Calculated properties

According to r2SCAN meta-GGA, ZnCdMg2O4 (R-3m) (under an applied pressure of 10 GPa) has a κl,avg (300 K) of 12.47 W/m·K, a lattice contribution to the thermal conductivity normal to the c axis at 300 K of 14.37 W/m·K, a κL along the c axis at 300 K of 8.670 W/m·K and a directionally averaged lattice thermal conductivity at 300 K without isotope scattering of 12.98 W/m·K.
According to DFT (PBEsol), CuVZr (Imma) has a minimum optical phonon frequency ω_min at the Γ point (imaginary modes negative) of 95.31 cm⁻¹.
According to PET-OMAD-S (machine-learned potential), TaSiGe (P4/nmm) has a K0 of 159 GPa.
At the DFT-LDA level, TiMo2S3Se3 (P3m1) (using the Hf2TiS3Se3 cell parameters) shows a DOS near EF (about ±0.2 eV) of 0.523 states/eV per atom.
According to DFT (PBEsol), Au3Sn6BiSb2 (C2/m) has an E_form of -0.09 eV per atom.
At the r2SCAN meta-GGA level, InNa3I2Cl4 (P-1) (under biaxial strain of +3% in the (001) plane) shows a strain energy of 4.689 meV per atom and an average in-plane stress (σxx + σyy)/2 (tensile > 0) of 0.807 GPa.
At the EAM (force field) level, Ni10PtFe (C2/m) (uniaxial strain ∥ [010]: -2.4%) (remark: without LO-TO splitting) shows a highest Γ-point phonon frequency of 320 cm⁻¹.
At the PET-OMat-S (machine-learned potential) level, WZr2N3 (P-3m1) shows a K0 of 274 GPa.
According to HSE06 hybrid DFT, BaHfN2 (I-42d) has a computed E_gap of 3.14 eV. As measured, BaHfN2 (P4/nmm) has a band gap of 2.17 eV (polycrystal, optical absorption edge).
At the PET-MAD-S 1.6 (machine-learned potential) level, Li5Cl4F (R-3m) (remark: doubtful: the cell is unstable against strain in DFT) shows an elastic stiffness constant C11 of 47.00 GPa, an elastic stiffness constant C12 of 48.96 GPa, an elastic stiffness constant C13 of 18.93 GPa, an elastic stiffness constant C33 of 71.07 GPa and an elastic stiffness constant C44 of 20.95 GPa.
At the HSE06 hybrid DFT level, ScInN2 (P3m1) shows a computed min. direct gap of 2.438 eV.
According to HSE06 hybrid DFT, Cu4AuRh (F-43m) has a DOS near EF (about ±0.2 eV) of 0.279 states/eV per atom, a modulus of rigidity (Hill average) of 57.78 GPa, an E_Hill of 154.1 GPa, an elastic stiffness constant C11 of 213.4 GPa, an elastic stiffness constant C12 of 124.5 GPa and an elastic stiffness constant C44 of 68.88 GPa.
According to AM05, Al2In3PAs4 (R3m) has an effective mass of electrons of 0.04 m_0.
At the PET-OMAD-S (machine-learned potential) level, Al5P2As3 (I-4m2) shows a modulus of rigidity (Hill average) of 38.37 GPa, an E_Hill of 98.05 GPa, an elastic stiffness constant C11 of 132.4 GPa, an elastic stiffness constant C12 of 31.93 GPa, an elastic stiffness constant C13 of 56.35 GPa and an elastic stiffness constant C33 of 106.9 GPa.
According to r2SCAN meta-GGA, NiSrSeO6 (P312) (under an applied pressure of 2 GPa) has an average volume per atom of 12.1 Å³/atom.
At the TPSS level, Mo2GaC (R3m) shows an E_form of -0.18 eV per atom.